Calculated properties

Formula & Symmetry & Case & Method & Remark & Result & measured \\
\hline
rock-salt PbTe & Fm-3m & - & rSCAN & - & longitudinal wave velocity of the polycrystalline aggregate 3.108 km s⁻¹; v_t (polycrystal) 1.819 km s⁻¹; Θ_D (elastic) 183.8 K & longitudinal speed of sound 2910 m/s, or 2.91 km/s (300 K, ultrasonic pulse-echo), transverse speed of sound 1600 m/s (NaCl type), Debye temperature 125 K (cubic, single crystal) \\
tungsten(IV) selenide & - & ultrathin sheet, +1% biaxial strain in its plane & WC & - & calculated direct gap E_g,dir 1.412 eV & - \\
ordered Sn0.25Si0.75O2 & C2, monoclinic & - & DFT-PBE & - & calculated direct gap E_g,dir 3.612 eV & - \\
RuAl2 & P4/mmm, tetragonal & - & DFT-PBEsol & - & mass density 5.190 g/cm3; nearest-neighbor distance averaged over all atoms 2.527 angstrom; a 4.181 angstrom; lattice parameter c 2.838 angstrom; average Ru-site bond length (10 nearest neighbors) 2.589 angstrom & RuAl2 (Fddd): density 6.206 g/cm³ (X-ray) \\
PtSn4 & Ccce, orthorhombic & +3% uniaxial strain along [001] & DFT-PBEsol & - & volume 23.8 Å³ per atom & unstrained PtSn4 (Ccce): volume 23.39 Å³/atom (diffraction) \\
Mn2Ir2SnSi & Pmn2_1, orthorhombic & +2% biaxial strain in the (001) plane, other dimensions held & DFT-PBE & - & DOS within ~0.4 eV of E_F 0.490 states/eV per atom; spin polarization ratio near the Fermi energy -12.49 %; largest single-site spin moment (m_max) 3.675 μ_B; strain energy 8.503 meV per atom; average in-plane stress (tensile positive) 4.233 GPa & - \\
HfGeSi4N8 & Pm & +1.2% biaxial strain in the (001) plane & HSE06@PBE & - & calculated band gap 4.33 eV & - \\
RuRhCo2Al4 & Pmm2 & -0.8% uniaxial strain along [010] & PET-OMat-S (machine-learned potential) & - & strain energy 0.727 meV per atom; axial stress under uniaxial loading (tensile positive) -2.268 GPa & - \\
HfTi2Mo3N6 & P3m1, trigonal & - & SCAN & - & enthalpy of formation -1.06 eV atom⁻¹ & - \\
cubic caesium lead bromide & Pm-3m, cubic & +3.6% shear strain between [110] and [001] & DFT-PBEsol & - & nearest-neighbor distance averaged over all atoms 3.166 angstrom; minimum distance from Pb to its nearest neighbors 2.933 angstrom; distance from lead to the furthest atom in its first coordination sphere 2.934 angstrom & - \\
ordered Mg0.5Zn0.5O & R3m, rhombohedral & - & DFT-PBE & - & enthalpy of formation -2.07 eV atom⁻¹ & - \\
ZrTa2C3 & P-3m1, trigonal & - & DFT (r2SCAN) & - & DOS within ~0.4 eV of E_F 0.275 states/eV per atom & - \\
MgCoAu & Amm2, orthorhombic & at 2.5 GPa & SevenNet-0 (machine-learned potential) & - & volume 15.3 Å³ per atom & - \\
Li7Mg & P-6m2, hexagonal & +2.4% biaxial strain in the (0001) plane & DFT-PBEsol & doubtful: the k-mesh, or the interpolation on it, may be too coarse & strain energy 2.763 meV per atom; average in-plane stress (tensile positive) 0.753 GPa & - \\
LaTiAsO6 & P312 & on the lattice of LaTiSbO6 & DFT-PBE & - & calculated band gap 2.20 eV & - \\
cubic indium monoarsenide & F-43m, cubic & +2% uniaxial strain along [111], other dimensions held & DFT (r2SCAN) & - & strain energy 3.651 meV per atom; axial stress under uniaxial loading (tensile positive) 2.024 GPa & - \\